Computed values

Compound & Space group & System & Functional & Remark & Result & expt. \\
\hline
SnCd$_{4}$Se$_{5}$ & No. 82 & - & PBEsol & - & E$_{f}$ -0.46 eV per atom & - \\
Ba2Ag & I4/mmm & - & rev-vdW-DF2 & - & volume per atom 42.8 A^3/atom & - \\
Y$_{4}$Au$_{3}$Li & No. 123 & - & vdW-DF2 & - & DOS near E$_{F}$ (about ±0.2 eV) 0.716 states/eV per atom & - \\
CdSiPBi & No. 24 & uniaxial strain ε = -1.2% along [010] & r2SCAN & - & longest Cd bond length in the first coordination shell 2.846 Å; mean strain normal to the load axis 0.441 % & - \\
In7PAs6 & R3m & +1% uniaxial strain along [11-20] & SevenNet-0+D3(BJ) (machine-learned potential) & without LO-TO splitting & ω$_{max}$(Γ) 312 cm⁻¹ & - \\
cubic TaC & - & - & r2SCAN & doubtful & electrical resistivity at 300 K 19.9 μΩ-cm & resistivity 30 μΩ cm (fcc, 293 K) \\
B20 RuGe & P213 & +1% uniaxial strain along [111] & PBEsol & - & E$_{strain}$ 1.281 meV atom⁻¹; uniaxial stress σ (positive in tension) 2.938 GPa & - \\
double perovskite Ba2MgWO6 & Fm-3m & - & HSE06 & - & volume per atom 13.3 A^3/atom & volume 13.35 Å³/atom (diffraction) \\
MgZn$_{3}$O$_{4}$ & No. 215 & uniaxial strain ε = -1.5% along [001] & LDA & - & theoretical lowest direct bandgap 1.264 eV & Mg0.25Zn0.75O (alloy, wurtzite, P63mc): band gap 3.8 eV (film, 300 K, optical absorption) \\
Al$_{3}$BAs$_{3}$Sb & No. 156 & - & HSE06 & - & E$_{f}$ -0.15 eV per atom & - \\
Hg4CdSe4Te & Imm2 & on the lattice of Hg4ZnSe4Te & MACE-MPA-0 (machine-learned potential) & without LO-TO splitting & ω$_{max}$(Γ) 172 cm⁻¹ & - \\
Al$_{4}$SbAsBi$_{2}$ & No. 82 & - & r2SCAN & - & theoretical band-gap energy 0.91 eV & - \\
Pb$_{5}$Se$_{4}$Te & No. 160 & lattice fixed to that of Hg$_{5}$Se$_{4}$Te & r2SCAN & - & average nearest-neighbor distance 2.784 Å; average distance from the Pb site to its 4 nearest neighbors 2.832 Å & - \\
Sc$_{2}$ZrGa & No. 47 & - & HSE06 & - & theoretical band-gap energy 0.00 eV & - \\
CoAg$_{3}$C$_{6}$N$_{6}$ & No. 162 & - & rSCAN & - & theoretical lowest direct bandgap 3.629 eV & - \\
BaSr$_{2}$Sb$_{2}$ & No. 164 & - & HSE06 & doubtful: two programs disagree under PBEsol & length of lattice vector a 5.444 Å; length of lattice vector c 8.338 Å; average nearest-neighbor distance 3.369 Å & - \\